Calculated properties

GFN1-xTB (tight binding) run on Ge5C in P3m1 finished: volume per atom = 20.6 Å³ per atom
SevenNet-0 (machine-learned potential) run on lithium aluminum oxide in P6_3/mmc finished: volume per atom = 10.0 Å³ per atom; vs experiment: LiAlO2 (P41212): volume 10.43 Å³/atom (345 K, diffraction)
MACE-MPA-0 (machine-learned potential) run on HfW2N3 in P-3m1 (remark: doubtful: it relaxed to a cell whose proportions differ from the given one's by over 8%) finished: elastic stiffness c44 = 46.82 GPa, ν_H = 0.427, polycrystalline P-wave velocity = 4.191 km s⁻¹, polycrystalline transverse sound velocity = 1.496 km s⁻¹, θ_D from elastic constants = 227.8 K
GGA-PBEsol run on silver indium molybdate in I-4, at 10 GPa finished: calculated bandgap energy = 0.72 eV; vs experiment: AgInMo2O8 (phase not stated): optical gap 2.25 eV (powder, nanostructure, hydrothermal nanosheets, from absorption edge, UV-vis diffuse reflectance)
GGA-PBE run on AgAuSe in Cmme (remark: without LO-TO splitting) finished: highest-frequency Γ mode without LO–TO splitting = 255 cm^-1
rev-vdW-DF2 run on ZnSnO2 in P4mm finished: theoretical density = 5.546 g/cm³, average nearest-neighbour interatomic distance = 2.076 angstrom, cell length a = 3.888 angstrom, c lattice constant = 17.12 angstrom, average distance from the Zn site to its 4 nearest neighbors = 2.018 angstrom
PBE+D3(BJ) run on HgNSe3 in C2/m finished: theoretical density = 6.990 g/cm³, average nearest-neighbour interatomic distance = 2.055 angstrom, cell length a = 6.149 angstrom, lattice parameter b = 10.73 angstrom, c lattice constant = 6.736 angstrom, ∠(a, c) of the conventional cell = 105.1 deg
GGA-PBEsol run on AgPb3 in I4/mmm, -0.75% biaxial strain in the (100) plane finished: c lattice constant = 9.460 angstrom, theoretical density = 11.41 g/cm³, average nearest-neighbour interatomic distance = 3.319 angstrom, smallest first-neighbour distance of silver = 3.311 angstrom, d_max from Ag to its first coordination shell = 3.383 angstrom, lattice strain perpendicular to the (100) planes = 1.279 %
GGA-PBEsol run on KMoIn2F6 in Fm-3m (remark: doubtful: it includes the strain energy of another functional's geometry) finished: formation energy from the elements = -2.17 eV per atom
GGA-PBEsol run on HfRhGe in P-62m, -2% biaxial strain in the (0001) plane finished: volume per atom = 15.7 Å³ per atom
r²SCAN run on InN in F-43m finished: volume per atom = 15.7 Å³ per atom; vs experiment: InN (P63mc): volume 15.39 Å³/atom (diffraction)
PET-OMAD-S (machine-learned potential) run on Y2GeSiO7 in C2/m, -3% uniaxial strain along [100] finished: volume per atom = 13.4 Å³ per atom
MACE-MPA-0 (machine-learned potential) run on B4P2AsSb in Pmm2, -1% uniaxial strain along [001] finished: volume per atom = 13.8 Å³ per atom
SevenNet-0 (machine-learned potential) run on Au2O3I in R-3m (remark: without LO-TO splitting) finished: highest-frequency Γ mode without LO–TO splitting = 461 cm^-1
GGA-PBE run on InAl2P3 in Pmm2, +1% uniaxial strain along [010] finished: strain energy per atom = 0.758 meV atom⁻¹, stress along the uniaxial loading direction (positive for tension) = 1.085 GPa
r²SCAN run on Y3Sc2AlN6 in Cm, +0.8% biaxial strain in the (100) plane finished: strain energy per atom = 1.766 meV atom⁻¹, average in-plane stress (tensile positive) = 2.916 GPa
GGA-PBE run on rocksalt zirconium mononitride in Fm-3m, -0.8% uniaxial strain along [001] finished: density of states N(E) averaged over approximately E_F ± 0.2 eV = 0.333 states/eV per atom, Fermi velocity averaged over the Fermi surface = 10.13 10⁵ m/s, strain energy per atom = 1.277 meV atom⁻¹, stress along the uniaxial loading direction (positive for tension) = -4.083 GPa
GGA-PBE run on Li7HfO6 in R3 finished: density of states N(E) averaged over approximately E_F ± 0.4 eV = 0.392 states/eV per atom
vdW-DF-cx run on corundum-type vanadium(III) oxide finished: density of states N(E) averaged over approximately E_F ± 0.2 eV = 0.955 states/eV per atom, largest on-site spin moment = 1.205 μB; vs experiment: ordered moment 1.2 μB (for V)
GGA-PBE run on Zn3Ge2 in P4/mbm, at 16 GPa finished: volume change = -16.53 %
r²SCAN run on ScAlN2 in P3m1, at 20 GPa finished: reciprocal of the direction-averaged inverse hole effective mass = 0.419 mₑ
r²SCAN run on CsRbAg2F6 in I422 finished: density of states N(E) averaged over approximately E_F ± 0.4 eV = 0.257 states/eV per atom
BLYP run on Ca3Ga in Fm-3m finished: density of states N(E) averaged over approximately E_F ± 0.2 eV = 0.734 states/eV per atom, Fermi velocity averaged over the Fermi surface = 3.771 10⁵ m/s
GGA-PBE run on stannous oxide, 2D slab, +1.5% biaxial strain in its plane finished: IP = 5.26 eV
r²SCAN run on shandite-type Ni3Sn2S2 in R-3m, +3% biaxial strain in the (11-20) plane, other dimensions held finished: calculated bandgap energy = 0.00 eV; vs experiment: unstrained Ni3Sn2S2 (R-3m): band gap 0 eV (metallic, no gap)
r²SCAN run on Ag2CuBi in Pmm2 finished: density of states N(E) averaged over approximately E_F ± 0.2 eV = 0.347 states/eV per atom
GFN1-xTB (tight binding) run on NiSi2 in Fm-3m, +1.5% biaxial strain in the (111) plane finished: strain energy per atom = 2.497 meV atom⁻¹, average in-plane stress (tensile positive) = 1.622 GPa
PET-OMat-S (machine-learned potential) run on germanium monoselenide, 2D slab, +2.25% biaxial strain in its plane (remark: doubtful: it relaxed to a cell whose proportions differ from the given one's by over 8%) finished: softest optical mode frequency at q = 0 (negative if unstable) = 22.23 cm^-1
PBE0@PBE run on SiC3 in R3m finished: calculated bandgap energy = 3.01 eV
PET-MAD-S 1.6 (machine-learned potential) run on Al2NP in P3m1 finished: G_Hill = 67.60 GPa, isotropic Young's modulus in the Voigt–Reuss–Hill (VRH) scheme = 171.4 GPa, elastic stiffness c11 = 203.3 GPa, elastic stiffness c12 = 71.64 GPa, elastic stiffness c13 = 73.32 GPa, elastic stiffness c33 = 274.7 GPa
GGA-PBEsol run on SnCdSeTe in P4/mmm finished: volume per atom = 26.7 Å³ per atom
PET-OMAD-S (machine-learned potential) run on In4P3As in I-42m (remark: without LO-TO splitting) finished: highest-frequency Γ mode without LO–TO splitting = 327 cm^-1